Calculated properties

We ran r²SCAN on Ta2Ru3Ga in P4/mmm and found that its ⟨q_Bader⟩(Ta) is 1.29 e, its ⟨q_Bader⟩(Ru) is -1.00 e and its ⟨q_Bader⟩(Ga) is 0.41 e.
When Ba6Bi2SbAs in P21/c is calculated with r2SCAN+rVV10, the rigidity modulus is 9.7 GPa, the Young's modulus of elasticity is 25.7 GPa, the Poisson's ratio σ is 0.33, the theoretical density is 5.12 g/cm3, the bulk modulus (K) is 23.9 GPa and the universal elastic anisotropy index is 0.59.
When DyZnGa in P63/mmc is calculated with r²SCAN, the optical reflectivity R at 450 nm is 37 %, the optical reflectivity R at 550 nm is 44 %, the optical reflectivity R at 633 nm is 56 % and the optical reflectivity R at 650 nm is 57 %.
When orthorhombic Cu3SbSe4 in No. 31 is calculated with r²SCAN, the copper 3d density of states at the Fermi energy per eV per copper atom is 0.17, the antimony 5s density of states at the Fermi energy per eV per antimony atom is 0.19, the antimony 5p density of states at the Fermi energy per eV per antimony atom is 0.029 and the selenium 4p density of states at the Fermi energy per eV per selenium atom is 0.28.
When orthorhombic Sr2Bi2O5 in No. 46 is calculated with r²SCAN, the m_h* (∥ b) is 0.39 m_0, the m_h* (∥ c) is 0.54 m_0 and the effective mass of holes in the a direction is 0.87 m_0.
We ran r2SCAN+rVV10 shifted to the HSE06 gap on C10H12O3 in P21 and found that its principal refractive index at 589 nm (axis close to the bc-plane normal) is 1.64, its real part of the refractive index for E ∥ b at 589 nm is 1.75 and its n(589 nm) at 8° from c is 1.79.
We ran r²SCAN on tetragonal La4MgGa3 in No. 123 and found that its width of the energy range where the principal components of Re ε differ in sign is 0.00 eV and its average interband dielectric loss factor ε″ over the 800–2500 nm band is 42.
When TiVGeC in P63mc is calculated with r²SCAN (remark: metallic, and in good metals electrons carry most of the heat), the ratio of bulk to shear moduli (K/G) is 1.59, the longitudinal speed of sound is 7.33 km s⁻¹, the transverse sound velocity is 4.29 km s⁻¹, the average speed of sound is 4.75 km s⁻¹, the Debye temp. is 610 K and the κ_ph,min is 1.6 W m⁻¹ K⁻¹.
We ran r2SCAN+rVV10 shifted to the HSE06 gap on rhombohedral Cu2SnCl6 in No. 146 and found that its ordinary refractive index at 589 nm is 2.44 and its RI at 589 nm (along c) is 2.06.
We ran r2SCAN+rVV10 on K2AgVSe4 in Fddd and found that its V/N is 28.0 A^3/atom. As measured, it has a volume of 28.67 Å³/atom (diffraction).
When monoclinic TlCuPO4 in No. 15 is calculated with r²SCAN, the stiffness coefficient c11 is 44.9 GPa, the stiffness coefficient c12 is 36.0 GPa, the stiffness coefficient c13 is 9.0 GPa, the stiffness coefficient c22 is 98.9 GPa, the stiffness coefficient c23 is 28.1 GPa and the stiffness coefficient c33 is 38.8 GPa.
We ran r²SCAN on tetragonal ordered CuSe0.5S0.5 in No. 122 and found that its reflectance dip wavelength is 490 nm and its reflectivity at the dip is 7 %.
We ran r²SCAN on hexagonal Nb2V3Pt in No. 194 and found that its ⟨q_Bader⟩(Nb) is 0.76 e, its ⟨q_Bader⟩(V) is 0.24 e and its ⟨q_Bader⟩(Pt) is -2.24 e.
When cubic KLi4Ag3F12 in No. 204 is calculated with r²SCAN, the imaginary part of the dielectric constant due to interband transitions at 0.5 eV is 0.00, the imaginary part of the dielectric constant due to interband transitions at 0.75 eV is 0.00, the imaginary part of the dielectric constant due to interband transitions at 1 eV is 0.00, the imaginary part of the dielectric constant due to interband transitions at 1.25 eV is 0.17, the imaginary part of the dielectric constant due to interband transitions at 1.5 eV is 0.05 and the imaginary part of the dielectric constant due to interband transitions at 2 eV is 0.50.
When orthorhombic Sr2BiGaS5 in No. 36 is calculated with r2SCAN+rVV10, the electron DOS effective mass is 0.41 m_0, the 300 K effective density of conduction-band states N_C is 6.7e+18 cm⁻³, the energy separation to the next conduction band is 0.46 eV, the effective mass (holes) is 0.98 m_0, the valence band DOS mass is 1.5 m_0 and the VB effective density of states at 300 K is 4.7e+19 cm⁻³.
We ran r²SCAN on monoclinic Yb5Ru2O12 in No. 12 and found that its conduction-band effective mass at 27° from the normal to the (001) plane is 43 m_0.